Relaxed structures from a DFT study of K on Hf's site in HfSiO4 (I41/amd)

They can include metastable forms and reference structures, such as a clean host or a free molecule. Learned potentials proposed many of the starting structures, and made any amorphous part.

A periodic cell (Hf15KO64Si16, charge -1), relaxed in HSE06:
96
Lattice="6.5812 -6.5812 5.9708 6.5812 6.5812 5.9708 -6.5812 -6.5812 5.9708" pbc="T T T"
O -1.193 -1.74 2.619
O 1.238 -1.682 2.741
Si -0.037 -1.675 3.74
Hf 3.292 1.625 3.753
O 3.294 -2.839 4.135
O 3.233 -0.428 4.139
O -0.173 -2.872 4.83
O -0.17 -0.45 4.795
Hf -0.01 -4.947 5.234
Si 3.115 -1.637 5.226
O -4.476 -4.94 5.627
O 2.068 -4.854 5.638
O 4.496 -4.904 5.627
O 4.509 1.62 5.639
O -2.074 -4.913 5.661
O 2.085 1.629 5.665
O 1.795 -1.676 6.135
O 4.176 -1.574 6.384
Si -3.292 -4.908 6.729
Si 3.29 -4.885 6.703
Hf -0.106 -1.659 6.704
Si 3.307 1.627 6.73
Hf 6.629 4.919 6.72
K 6.416 -1.742 6.783
O 6.603 0.603 7.043
O 0.054 -6.149 7.139
O 6.695 -3.983 7.082
O 6.556 -6.315 7.246
O -0.085 -3.729 7.173
O 6.608 2.932 7.159
O 3.287 -6.127 7.723
O -3.272 -6.124 7.806
O -3.327 -3.698 7.816
O 3.28 -3.703 7.816
O 3.264 0.449 7.838
O 3.334 2.859 7.774
Hf 3.366 -8.214 8.114
Si 0.012 -4.955 8.231
Si 6.608 -5.042 8.239
Si 6.582 1.68 8.206
Hf -3.265 -8.208 8.253
Hf 3.331 -1.617 8.259
O 1.296 -8.338 8.507
O -1.216 -1.639 8.639
O 1.209 -1.649 8.595
O -1.134 -8.086 8.713
O 7.908 -1.661 8.806
O 5.242 -1.647 8.919
O -1.169 -5.058 9.348
O 7.801 -5.019 9.346
O 1.24 -4.907 9.279
O 5.388 -4.896 9.304
O 5.367 1.631 9.29
O 7.783 1.684 9.306
Si 0.152 -8.401 9.632
Hf 3.317 -4.871 9.679
Si 6.6 -1.656 9.742
Si 0.03 -1.646 9.693
Hf 3.278 1.644 9.707
Hf 9.876 1.677 9.707
O 3.51 -6.956 9.936
O 3.251 -9.407 10.076
O 9.971 -2.873 10.154
O 3.244 -2.85 10.188
O 3.245 -0.401 10.189
O 9.94 -0.411 10.154
O 0.014 -9.638 10.565
O 0.723 -7.141 10.688
O 0.023 -2.868 10.766
O 6.63 -2.868 10.844
O 0.037 -0.457 10.79
O 6.629 -0.433 10.828
Si 3.247 -8.105 11.003
Hf 0.012 -11.544 11.235
Hf 6.576 -4.945 11.213
Si 3.315 -1.625 11.238
Si 9.924 -1.641 11.197
Hf 0.044 -4.881 11.26
O 1.728 -7.682 11.571
O 4.51 -4.95 11.632
O 2.115 -4.89 11.594
O 8.702 -1.644 12.233
O 4.148 -8.199 12.322
O 2.12 -1.637 12.339
O 4.535 -1.632 12.314
O 11.132 -1.645 12.258
Si 3.296 -4.933 12.701
Hf 6.623 -1.649 12.674
O 6.547 -6.17 13.08
O 6.553 -3.737 13.144
O 3.213 -6.15 13.775
O 3.326 -3.717 13.777
Si 6.568 -4.979 14.19
Hf 3.28 -8.207 14.321
O 5.337 -5.042 15.23
O 7.806 -5.018 15.226

A periodic cell (Hf15KO64Si16, charge -3), relaxed in HSE06 with forces of up to 0.13 eV/Å left:
96
Lattice="6.5812 -6.5812 5.9708 6.5812 6.5812 5.9708 -6.5812 -6.5812 5.9708" pbc="T T T"
O -1.232 -1.656 2.684
O 1.232 -1.648 2.685
Si -0.001 -1.649 3.732
Hf 3.295 1.65 3.73
O 3.279 -2.859 4.127
O 3.277 -0.433 4.125
O 0.003 -2.879 4.78
O -0.005 -0.415 4.778
Hf -0.001 -4.934 5.232
Si 3.208 -1.645 5.213
O -4.491 -4.945 5.625
O 4.492 -4.94 5.626
O 4.49 1.649 5.625
O -2.075 -4.925 5.656
O 2.077 -4.927 5.654
O 2.075 1.633 5.655
O 1.939 -1.645 6.206
O 4.294 -1.642 6.355
Si -3.298 -4.93 6.717
Si 3.298 -4.93 6.717
K 6.581 -1.65 6.717
Hf -0.001 -1.647 6.734
Si 3.297 1.638 6.717
Hf 6.582 4.933 6.701
O 6.589 -3.935 7.078
O 0.003 -3.73 7.123
O 6.576 0.636 7.082
O 6.575 -6.292 7.232
O 0 -6.143 7.151
O 6.586 2.991 7.223
O -3.301 -6.15 7.78
O 3.302 -6.151 7.78
O -3.292 -3.734 7.806
O 3.286 -3.736 7.808
O 3.286 0.445 7.809
O 3.301 2.859 7.78
Hf -3.295 -8.227 8.201
Hf 3.295 -8.228 8.204
Si 6.582 -5.02 8.222
Si 0 -4.926 8.218
Hf 3.349 -1.645 8.196
Si 6.581 1.725 8.221
O -1.222 -8.229 8.567
O 1.222 -8.226 8.567
O -1.22 -1.646 8.63
O 1.22 -1.646 8.629
O 5.25 -1.649 8.876
O 7.913 -1.646 8.877
O 7.794 -4.953 9.309
O -1.236 -4.883 9.253
O 1.235 -4.885 9.255
O 5.368 -4.946 9.307
O 5.368 1.661 9.308
O 7.795 1.656 9.307
Si 0 -8.228 9.66
Hf 3.287 -4.932 9.704
Si 0 -1.647 9.702
Si 6.581 -1.647 9.745
Hf 3.286 1.64 9.704
Hf 9.877 1.641 9.701
O 3.297 -9.441 10.1
O 3.312 -7.014 10.095
O 3.239 -0.411 10.15
O 3.236 -2.882 10.152
O 9.925 -2.882 10.151
O 9.926 -0.411 10.151
O 0.001 -9.56 10.528
O -0.003 -6.896 10.528
O 0 -2.867 10.774
O 6.582 -2.869 10.838
O 0 -0.427 10.775
O 6.58 -0.424 10.837
Hf 0.001 -11.461 11.209
Si 3.373 -8.226 11.184
Hf 0 -4.997 11.213
Hf 6.58 -4.941 11.202
Si 3.279 -1.646 11.187
Si 9.883 -1.646 11.188
O 2.09 -4.937 11.598
O 4.506 -4.947 11.626
O 4.641 -8.238 12.179
O 2.285 -8.208 12.324
O 2.082 -1.643 12.283
O 4.496 -1.646 12.254
O 8.666 -1.645 12.254
O 11.079 -1.647 12.283
Si 3.284 -4.943 12.688
Hf 6.58 -1.646 12.687
O 6.58 -6.145 13.092
O 6.582 -3.731 13.122
O 3.278 -3.721 13.75
O 3.299 -6.135 13.781
Hf 3.232 -8.225 14.164
Si 6.581 -4.949 14.188
O 5.346 -4.989 15.225
O 7.817 -4.991 15.224

A periodic cell (Hf15KO64Si16, charge -2, net moment 1 μB), relaxed in HSE06 with forces of up to 0.15 eV/Å left:
96
Lattice="6.5812 -6.5812 5.9708 6.5812 6.5812 5.9708 -6.5812 -6.5812 5.9708" pbc="T T T"
O -1.222 -1.656 2.677
O 1.217 -1.653 2.679
Si -0.003 -1.652 3.743
Hf 3.283 1.646 3.743
O 3.274 -2.859 4.122
O 3.267 -0.437 4.126
O -0.002 -2.883 4.789
O -0.005 -0.419 4.785
Hf 0.002 -4.939 5.229
Si 3.201 -1.65 5.214
O -4.486 -4.939 5.637
O -2.068 -4.93 5.65
O 4.492 -4.937 5.637
O 4.494 1.658 5.635
O 2.073 -4.927 5.651
O 2.075 1.631 5.654
O 1.937 -1.655 6.213
O 4.296 -1.645 6.349
Si -3.285 -4.934 6.72
Si 3.29 -4.932 6.72
Hf -0.002 -1.648 6.746
K 6.575 -1.641 6.736
Si 3.292 1.64 6.721
Hf 6.58 4.958 6.711
O 6.584 0.645 7.048
O 0.007 -6.156 7.146
O 6.588 -3.918 7.083
O 6.581 -6.265 7.222
O -0.003 -3.737 7.159
O 6.585 2.98 7.186
O -3.295 -6.154 7.786
O 3.299 -6.154 7.784
O -3.253 -3.745 7.819
O 3.263 -3.742 7.816
O 3.281 0.445 7.809
O 3.297 2.862 7.782
Hf -3.319 -8.23 8.197
Hf 3.31 -8.229 8.195
Si 0.013 -4.953 8.224
Si 6.583 -5.001 8.229
Hf 3.347 -1.646 8.193
Si 6.584 1.716 8.213
O -1.232 -8.224 8.556
O 1.228 -8.225 8.559
O -1.222 -1.633 8.636
O 1.221 -1.632 8.636
O 5.249 -1.653 8.871
O 7.913 -1.654 8.87
O -1.202 -4.979 9.305
O 7.795 -4.951 9.312
O 1.221 -4.944 9.3
O 5.371 -4.947 9.311
O 5.371 1.66 9.294
O 7.795 1.659 9.294
Si -0.004 -8.322 9.587
Hf 3.296 -4.931 9.709
Si 6.581 -1.653 9.738
Si 0 -1.615 9.696
Hf 3.285 1.635 9.702
Hf 9.88 1.636 9.706
O 3.306 -9.441 10.094
O 3.311 -7.018 10.095
O 3.226 -2.883 10.153
O 9.939 -2.885 10.15
O 3.236 -0.412 10.151
O 9.928 -0.413 10.15
O -0.064 -6.94 10.515
O 0.007 -9.541 10.562
O 6.582 -2.872 10.834
O -0.002 -2.838 10.772
O 0 -0.415 10.787
O 6.582 -0.426 10.826
Hf 0.002 -11.493 11.239
Si 3.376 -8.231 11.183
Hf 6.581 -4.943 11.212
Si 3.275 -1.647 11.188
Si 9.889 -1.649 11.186
Hf 0.005 -4.861 11.255
O 2.091 -4.931 11.607
O 4.507 -4.949 11.624
O 4.637 -8.24 12.187
O 2.277 -8.217 12.315
O 2.074 -1.643 12.283
O 4.493 -1.647 12.254
O 8.67 -1.649 12.251
O 11.089 -1.645 12.282
Hf 6.585 -1.647 12.647
Si 3.292 -4.942 12.693
O 6.58 -6.143 13.1
O 6.582 -3.722 13.132
O 3.306 -6.136 13.783
O 3.285 -3.72 13.753
Hf 3.232 -8.226 14.163
Si 6.583 -4.947 14.193
O 5.356 -4.969 15.244
O 7.81 -4.973 15.243

A periodic cell (Hf15KO64Si16, charge -2, net moment 1 μB), relaxed in HSE06 with forces of up to 0.17 eV/Å left:
96
Lattice="6.5812 -6.5812 5.9708 6.5812 6.5812 5.9708 -6.5812 -6.5812 5.9708" pbc="T T T"
O -1.224 -1.645 2.7
O 1.249 -1.647 2.695
Si 0.015 -1.647 3.733
Hf 3.303 1.675 3.722
O 3.3 -2.872 4.085
O 3.301 -0.421 4.085
O 0.041 -2.858 4.812
O 0.042 -0.435 4.812
Si 3.191 -1.646 5.09
Hf 0.008 -4.939 5.237
O -4.488 -4.932 5.62
O -2.073 -4.913 5.649
O 4.491 -4.93 5.628
O 4.491 1.636 5.627
O 2.083 -4.91 5.657
O 2.084 1.616 5.657
O 2.041 -1.644 6.213
O 4.195 -1.647 6.357
Si -3.295 -4.923 6.711
Si 3.301 -4.915 6.724
Hf -0.027 -1.647 6.736
K 6.524 -1.645 6.702
Si 3.301 1.621 6.724
Hf 6.571 4.934 6.7
O 0.005 -6.138 7.147
O 6.577 -3.932 7.08
O 0.013 -3.719 7.126
O 6.578 0.64 7.08
O 6.591 -6.287 7.224
O 6.587 2.994 7.225
O -3.298 -6.147 7.765
O 3.305 -6.14 7.785
O -3.289 -3.73 7.804
O 3.3 -3.715 7.818
O 3.3 0.422 7.819
O 3.305 2.847 7.785
Hf -3.284 -8.228 8.153
Hf 3.297 -8.228 8.201
Si 6.587 -5.02 8.221
Si 0.005 -4.922 8.217
Si 6.586 1.727 8.222
Hf 3.321 -1.646 8.338
O -1.22 -8.226 8.552
O 1.226 -8.231 8.574
O -1.224 -1.646 8.614
O 1.209 -1.647 8.628
O 5.245 -1.649 8.877
O 7.896 -1.644 8.855
O -1.232 -4.876 9.25
O 5.377 -4.964 9.315
O 7.799 -4.953 9.311
O 1.239 -4.888 9.256
O 5.377 1.67 9.315
O 7.799 1.662 9.311
Si -0.005 -8.228 9.652
Hf 3.289 -4.949 9.705
Si -0.018 -1.647 9.703
Si 6.584 -1.646 9.746
Hf 9.883 1.613 9.693
Hf 3.29 1.657 9.705
O 3.302 -9.437 10.097
O 3.302 -7.018 10.097
O 3.224 -2.873 10.166
O 9.92 -2.875 10.151
O 3.225 -0.42 10.166
O 9.922 -0.418 10.151
O -0.038 -9.551 10.534
O -0.031 -6.903 10.533
O -0.008 -2.864 10.773
O 6.584 -2.867 10.836
O -0.007 -0.429 10.772
O 6.581 -0.426 10.836
Hf 0.001 -11.464 11.208
Si 3.351 -8.228 11.183
Hf 0 -4.99 11.208
Hf 6.59 -4.936 11.208
Si 3.271 -1.647 11.214
Si 9.883 -1.646 11.195
O 4.509 -4.961 11.619
O 2.093 -4.942 11.591
O 4.614 -8.228 12.196
O 2.254 -8.228 12.319
O 2.074 -1.646 12.292
O 4.501 -1.647 12.251
O 8.668 -1.645 12.26
O 11.078 -1.646 12.29
Si 3.287 -4.951 12.681
Hf 6.591 -1.646 12.69
O 6.596 -6.155 13.097
O 6.584 -3.736 13.118
O 3.284 -3.728 13.736
O 3.292 -6.145 13.774
Hf 3.216 -8.228 14.166
Si 6.586 -4.952 14.188
O 5.348 -4.999 15.22
O 7.819 -4.983 15.227

A periodic cell (Hf15KO64Si16, net moment 1 μB), relaxed in HSE06 with forces of up to 0.19 eV/Å left:
96
Lattice="6.5812 -6.5812 5.9708 6.5812 6.5812 5.9708 -6.5812 -6.5812 5.9708" pbc="T T T"
O -1.171 -1.674 2.593
O 1.231 -1.648 2.718
Si -0.029 -1.659 3.741
Hf 3.317 1.631 3.765
O 3.296 -2.829 4.134
O 3.237 -0.423 4.139
O -0.173 -2.865 4.813
O -0.162 -0.431 4.788
Hf -0.014 -4.943 5.231
Si 3.127 -1.63 5.23
O -4.502 -4.931 5.614
O 2.078 -4.851 5.631
O 4.516 -4.894 5.621
O 4.513 1.619 5.64
O -2.089 -4.908 5.655
O 2.088 1.639 5.68
O 1.804 -1.672 6.136
O 4.198 -1.564 6.383
Si -3.313 -4.903 6.72
Si 3.301 -4.879 6.697
Hf -0.101 -1.667 6.693
Si 3.314 1.633 6.735
Hf 6.635 4.883 6.719
K 6.433 -1.826 6.8
O 6.59 0.567 7.047
O 0.051 -6.145 7.133
O 6.706 -4.1 7.074
O 6.563 -6.229 7.236
O -0.086 -3.73 7.161
O 6.604 2.912 7.157
O 3.301 -6.12 7.72
O -3.294 -6.115 7.805
O -3.359 -3.692 7.809
O 3.295 -3.699 7.814
O 3.269 0.456 7.843
O 3.352 2.865 7.779
Hf 3.362 -8.206 8.115
Si 0.006 -4.953 8.223
Si 6.578 1.654 8.206
Hf -3.257 -8.202 8.25
Hf 3.334 -1.61 8.258
Si 6.596 -5.075 8.356
O 1.294 -8.335 8.508
O -1.211 -1.652 8.639
O 1.211 -1.661 8.592
O -1.132 -8.079 8.715
O 7.903 -1.694 8.804
O 5.253 -1.672 8.916
O -1.172 -5.056 9.342
O 1.229 -4.908 9.277
O 5.368 -4.865 9.334
O 5.369 1.622 9.293
O 7.777 1.677 9.304
O 7.806 -5.007 9.384
Si 0.152 -8.393 9.632
Hf 3.281 -4.865 9.689
Si 0.034 -1.672 9.688
Hf 3.299 1.651 9.705
Hf 9.85 1.683 9.704
Si 6.604 -1.656 9.753
O 3.504 -6.946 9.938
O 3.264 -9.396 10.073
O 9.981 -2.868 10.157
O 3.238 -2.847 10.189
O 3.25 -0.397 10.186
O 9.94 -0.408 10.154
O 0.013 -9.636 10.566
O 0.713 -7.149 10.704
O 0.027 -2.876 10.781
O 0.039 -0.478 10.789
O 6.633 -0.426 10.826
O 6.632 -2.865 10.858
Si 3.252 -8.098 11.006
Hf 0 -11.575 11.077
Si 3.315 -1.62 11.237
Si 9.928 -1.636 11.2
Hf 0.035 -4.904 11.258
Hf 6.574 -4.931 11.257
O 1.728 -7.693 11.583
O 2.103 -4.894 11.598
O 4.502 -4.947 11.645
O 8.709 -1.64 12.239
O 4.153 -8.191 12.326
O 2.115 -1.626 12.335
O 4.532 -1.628 12.318
O 11.143 -1.63 12.257
Si 3.285 -4.932 12.706
Hf 6.622 -1.636 12.671
O 6.546 -6.173 13.077
O 6.548 -3.737 13.148
O 3.203 -6.146 13.782
O 3.314 -3.715 13.782
Si 6.566 -4.984 14.172
Hf 3.284 -8.203 14.322
O 5.341 -5.055 15.221
O 7.8 -5.027 15.212

A periodic cell (Hf15KO64Si16, charge +1), relaxed in DD-RSH-CAM with forces of up to 0.17 eV/Å left:
96
Lattice="6.5812 -6.5812 5.9708 6.5812 6.5812 5.9708 -6.5812 -6.5812 5.9708" pbc="T T T"
O -1.146 -1.57 2.604
O 1.231 -1.542 2.688
Si -0.002 -1.646 3.733
Hf 3.294 1.634 3.757
O 3.239 -2.825 4.134
O 3.251 -0.437 4.166
O -0.105 -2.879 4.777
O -0.076 -0.5 4.861
Hf -0.034 -4.978 5.186
Si 3.141 -1.647 5.24
O -4.532 -4.884 5.642
O -2.119 -4.944 5.631
O 2.065 -4.917 5.617
O 4.492 -4.842 5.626
O 4.509 1.633 5.621
O 2.098 1.588 5.674
O 1.873 -1.69 6.25
O 4.192 -1.655 6.411
Si -3.321 -4.906 6.718
Si 3.276 -4.91 6.691
Hf -0.101 -1.713 6.682
K 6.451 -1.516 6.718
Si 3.323 1.613 6.718
Hf 6.645 5.033 6.751
O 6.594 0.74 7.026
O 0.031 -6.181 7.091
O 6.559 -5.835 7.108
O -0.087 -3.777 7.122
O 6.623 3.062 7.185
O 3.3 -6.137 7.712
O -3.286 -6.109 7.804
O 3.23 -3.751 7.822
O -3.346 -3.697 7.795
O 3.298 0.426 7.816
O 3.346 2.837 7.762
O 6.09 -3.424 7.876
Hf 3.372 -8.215 8.108
Hf -3.249 -8.195 8.249
Si -0.013 -4.99 8.193
Hf 3.164 -1.675 8.182
Si 6.582 1.793 8.194
Si 6.483 -4.935 8.424
O 1.299 -8.41 8.489
O -1.195 -1.666 8.63
O 1.173 -1.67 8.608
O -1.104 -8.131 8.729
O 5.527 -2.457 8.765
O 7.973 -1.686 8.768
O -1.182 -5.042 9.313
O 1.196 -4.92 9.259
O 5.373 1.681 9.268
O 7.759 1.697 9.301
O 7.77 -4.963 9.358
O 5.333 -5.13 9.485
Si 0.188 -8.425 9.639
Hf 3.259 -4.907 9.702
Si 0.007 -1.654 9.704
Hf 3.303 1.646 9.679
Hf 9.835 1.679 9.704
Si 6.779 -1.836 9.768
O 3.484 -6.98 9.922
O 3.313 -9.416 10.05
O 3.275 -2.842 10.148
O 3.392 -0.462 10.094
O 9.98 -0.413 10.145
O 9.989 -2.856 10.157
O 0.04 -9.62 10.639
O 0.807 -7.172 10.641
O 6.483 -0.543 10.678
O 0.023 -2.822 10.797
O 0.02 -0.451 10.776
O 6.764 -2.946 10.918
Si 3.286 -8.129 10.984
Hf -0.027 -11.57 11.072
Hf 0.027 -4.812 11.228
Si 3.342 -1.633 11.213
Si 9.948 -1.628 11.195
Hf 6.567 -5.019 11.3
O 1.775 -7.731 11.531
O 2.105 -4.875 11.584
O 4.49 -4.946 11.695
O 8.718 -1.608 12.216
O 4.186 -8.205 12.3
O 4.533 -1.678 12.314
O 2.129 -1.56 12.285
O 11.15 -1.607 12.264
Si 3.262 -4.923 12.716
Hf 6.627 -1.691 12.689
O 6.543 -6.216 13.114
O 6.543 -3.783 13.161
O 3.196 -6.139 13.781
O 3.27 -3.712 13.789
Si 6.563 -5.014 14.182
Hf 3.341 -8.202 14.304
O 7.792 -5.055 15.22
O 5.347 -5.045 15.231

A periodic cell (Hf15KO64Si16, charge -1), relaxed in DD-RSH-CAM with forces of up to 0.19 eV/Å left:
96
Lattice="6.5812 -6.5812 5.9708 6.5812 6.5812 5.9708 -6.5812 -6.5812 5.9708" pbc="T T T"
O -1.191 -1.728 2.626
O 1.227 -1.677 2.741
Si -0.038 -1.672 3.742
Hf 3.295 1.625 3.755
O 3.281 -2.832 4.133
O 3.238 -0.438 4.138
O -0.165 -2.864 4.827
O -0.165 -0.458 4.798
Hf -0.008 -4.945 5.238
Si 3.113 -1.639 5.223
O -4.468 -4.936 5.632
O 2.078 -4.86 5.641
O 4.489 -4.901 5.626
O 4.503 1.621 5.641
O -2.079 -4.91 5.664
O 2.096 1.623 5.666
O 1.796 -1.67 6.123
O 4.16 -1.587 6.384
Si -3.29 -4.908 6.731
Si 3.293 -4.886 6.703
Hf -0.093 -1.66 6.704
Si 3.31 1.624 6.73
Hf 6.626 4.929 6.721
K 6.414 -1.732 6.785
O 6.604 0.627 7.046
O 0.049 -6.142 7.149
O 6.677 -3.989 7.088
O -0.072 -3.736 7.172
O 6.608 2.938 7.166
O 6.565 -6.308 7.254
O 3.294 -6.12 7.72
O -3.271 -6.118 7.806
O -3.324 -3.708 7.818
O 3.285 -3.711 7.817
O 3.275 0.452 7.837
O 3.335 2.849 7.77
Hf 3.363 -8.216 8.109
Hf -3.271 -8.211 8.249
Si 0.014 -4.952 8.233
Si 6.607 -5.042 8.242
Si 6.583 1.693 8.21
Hf 3.34 -1.62 8.268
O 1.288 -8.347 8.501
O -1.205 -1.641 8.638
O 1.209 -1.646 8.601
O -1.125 -8.112 8.704
O 7.907 -1.656 8.823
O 5.254 -1.645 8.925
O -1.162 -5.041 9.345
O 7.795 -5.016 9.346
O 1.236 -4.905 9.28
O 5.395 -4.91 9.308
O 5.375 1.642 9.29
O 7.776 1.687 9.307
Si 0.155 -8.412 9.623
Hf 3.317 -4.874 9.675
Si 0.032 -1.64 9.691
Hf 3.279 1.643 9.705
Hf 9.878 1.675 9.709
Si 6.603 -1.653 9.75
O 3.486 -6.962 9.935
O 3.25 -9.398 10.066
O 9.97 -2.865 10.156
O 3.25 -2.844 10.192
O 3.252 -0.409 10.193
O 9.946 -0.42 10.154
O 0.025 -9.641 10.555
O 0.717 -7.169 10.674
O 0.026 -2.854 10.764
O 6.625 -2.86 10.847
O 0.034 -0.457 10.785
O 6.623 -0.439 10.835
Si 3.228 -8.107 10.996
Hf 0.012 -11.54 11.234
Hf 6.576 -4.946 11.217
Si 3.314 -1.626 11.241
Si 9.925 -1.641 11.196
Hf 0.046 -4.864 11.262
O 1.707 -7.705 11.534
O 4.503 -4.953 11.635
O 2.12 -4.897 11.601
O 8.711 -1.642 12.23
O 4.111 -8.197 12.316
O 2.124 -1.636 12.336
O 4.524 -1.633 12.315
O 11.125 -1.646 12.257
Si 3.296 -4.937 12.703
Hf 6.62 -1.65 12.675
O 6.549 -6.166 13.084
O 6.558 -3.751 13.141
O 3.219 -6.142 13.78
O 3.32 -3.726 13.776
Si 6.571 -4.981 14.189
Hf 3.284 -8.209 14.329
O 5.346 -5.033 15.225
O 7.803 -5.02 15.222

A periodic cell (Hf15KO64Si16, charge -2, net moment 1 μB), relaxed in DD-RSH-CAM:
96
Lattice="6.5812 -6.5812 5.9708 6.5812 6.5812 5.9708 -6.5812 -6.5812 5.9708" pbc="T T T"
O -1.208 -1.696 2.658
O 1.208 -1.693 2.658
Si 0 -1.662 3.729
Hf 3.273 1.645 3.729
O 3.272 -2.858 4.126
O 3.259 -0.448 4.12
O 0.001 -2.886 4.77
O -0.002 -0.431 4.763
Si 3.2 -1.651 5.21
Hf 0 -4.94 5.285
O -4.491 -4.942 5.631
O 4.491 -4.94 5.632
O 4.508 1.631 5.617
O -2.088 -4.93 5.674
O 2.088 -4.931 5.674
O 2.097 1.63 5.651
O 1.942 -1.653 6.206
O 4.28 -1.641 6.35
Si -3.306 -4.933 6.724
Si 3.306 -4.933 6.724
Hf 0 -1.634 6.73
K 6.581 -1.609 6.725
Si 3.315 1.634 6.71
Hf 6.581 4.951 6.698
O 6.584 -3.931 7.088
O 0.001 -3.728 7.116
O 6.58 0.745 7.102
O 6.579 -6.281 7.226
O -0.001 -6.134 7.155
O 6.582 2.873 7.199
O -3.313 -6.147 7.786
O 3.314 -6.148 7.785
O -3.301 -3.747 7.813
O 3.298 -3.747 7.814
O 3.304 0.452 7.806
O 3.317 2.845 7.775
Hf -3.292 -8.236 8.199
Hf 3.291 -8.237 8.199
Si 6.581 -5.017 8.221
Si 0 -4.915 8.193
Hf 3.349 -1.647 8.197
Si 6.581 1.777 8.356
O -1.214 -8.227 8.566
O 1.214 -8.225 8.566
O -1.212 -1.636 8.632
O 1.212 -1.635 8.632
O 5.264 -1.608 8.876
O 7.898 -1.607 8.876
O -1.22 -4.87 9.239
O 1.219 -4.872 9.239
O 5.38 -4.956 9.309
O 7.782 -4.958 9.31
O 5.363 1.653 9.352
O 7.8 1.651 9.352
Si 0 -8.228 9.653
Hf 3.308 -4.936 9.7
Si 0 -1.625 9.698
Hf 3.258 1.633 9.713
Hf 9.905 1.633 9.714
Si 6.581 -1.639 9.757
O 3.306 -9.439 10.097
O 3.325 -7.03 10.09
O 3.246 -2.877 10.15
O 9.916 -2.877 10.15
O 3.232 -0.421 10.156
O 9.932 -0.421 10.156
O 0.001 -9.538 10.538
O -0.002 -6.895 10.523
O 6.581 -2.863 10.832
O 0 -2.849 10.765
O -0.001 -0.431 10.789
O 6.581 -0.431 10.855
Hf 0 -4.962 11.054
Hf 0 -11.441 11.211
Si 3.381 -8.232 11.181
Hf 6.581 -4.943 11.204
Si 3.275 -1.651 11.188
Si 9.887 -1.651 11.189
O 2.073 -4.952 11.588
O 4.484 -4.95 11.621
O 4.64 -8.239 12.176
O 2.301 -8.215 12.32
O 2.079 -1.66 12.277
O 11.083 -1.662 12.277
O 4.482 -1.649 12.257
O 8.68 -1.649 12.257
Si 3.266 -4.947 12.681
Hf 6.581 -1.656 12.686
O 6.58 -6.134 13.086
O 6.582 -3.74 13.116
O 3.263 -3.736 13.745
O 3.279 -6.128 13.778
Hf 3.232 -8.227 14.168
Si 6.581 -4.947 14.18
O 5.359 -4.982 15.222
O 7.804 -4.984 15.221

A periodic cell (Hf15KO64Si16, charge -3), relaxed in DD-RSH-CAM:
96
Lattice="6.5812 -6.5812 5.9708 6.5812 6.5812 5.9708 -6.5812 -6.5812 5.9708" pbc="T T T"
O -1.224 -1.655 2.686
O 1.224 -1.648 2.687
Si -0.001 -1.649 3.732
Hf 3.296 1.651 3.731
O 3.271 -2.851 4.127
O 3.269 -0.44 4.125
O 0.003 -2.872 4.779
O -0.005 -0.423 4.776
Hf 0 -4.931 5.234
Si 3.197 -1.645 5.211
O -4.483 -4.943 5.627
O 4.484 -4.938 5.628
O 4.482 1.647 5.627
O -2.083 -4.926 5.657
O 2.084 -4.927 5.656
O 2.083 1.633 5.656
O 1.937 -1.645 6.203
O 4.275 -1.643 6.351
Si -3.297 -4.93 6.717
Si 3.297 -4.93 6.717
Hf -0.001 -1.647 6.735
K 6.581 -1.65 6.717
Si 3.296 1.638 6.717
Hf 6.582 4.933 6.7
O 6.588 -3.955 7.082
O 0.002 -3.737 7.124
O 6.577 0.656 7.085
O 6.576 -6.294 7.236
O 0 -6.135 7.152
O 6.585 2.994 7.226
O -3.301 -6.143 7.779
O 3.301 -6.144 7.778
O -3.293 -3.742 7.804
O 3.288 -3.744 7.806
O 3.288 0.453 7.807
O 3.3 2.852 7.778
Hf -3.297 -8.227 8.2
Hf 3.297 -8.228 8.202
Si 6.581 -5.031 8.224
Si 0 -4.925 8.217
Hf 3.354 -1.645 8.198
Si 6.581 1.736 8.223
O -1.216 -8.229 8.563
O 1.216 -8.226 8.563
O -1.213 -1.646 8.632
O 1.213 -1.646 8.632
O 5.256 -1.649 8.886
O 7.907 -1.646 8.886
O 5.375 -4.954 9.307
O 7.786 -4.96 9.309
O -1.229 -4.886 9.251
O 1.228 -4.889 9.253
O 5.376 1.668 9.308
O 7.787 1.664 9.307
Si 0 -8.228 9.653
Hf 3.286 -4.931 9.704
Si 0 -1.647 9.702
Hf 3.285 1.639 9.704
Hf 9.878 1.639 9.702
Si 6.581 -1.647 9.752
O 3.305 -9.433 10.1
O 3.319 -7.022 10.095
O 3.24 -2.875 10.155
O 9.921 -2.875 10.154
O 3.242 -0.418 10.152
O 9.922 -0.418 10.153
O 0.001 -9.553 10.519
O -0.002 -6.903 10.519
O 0 -2.859 10.772
O 6.582 -2.862 10.842
O 0 -0.434 10.773
O 6.581 -0.43 10.841
Hf 0.001 -11.456 11.206
Si 3.384 -8.226 11.182
Hf 0 -5.001 11.21
Hf 6.581 -4.943 11.203
Si 3.279 -1.646 11.188
Si 9.883 -1.646 11.188
O 2.098 -4.938 11.6
O 4.498 -4.947 11.627
O 4.643 -8.237 12.176
O 2.305 -8.209 12.321
O 2.089 -1.644 12.281
O 4.488 -1.646 12.253
O 8.674 -1.645 12.253
O 11.072 -1.647 12.281
Si 3.285 -4.943 12.688
Hf 6.581 -1.646 12.687
O 6.58 -6.138 13.094
O 6.582 -3.74 13.123
O 3.279 -3.728 13.748
O 3.297 -6.128 13.78
Hf 3.228 -8.226 14.167
Si 6.581 -4.949 14.187
O 5.353 -4.985 15.223
O 7.809 -4.988 15.221
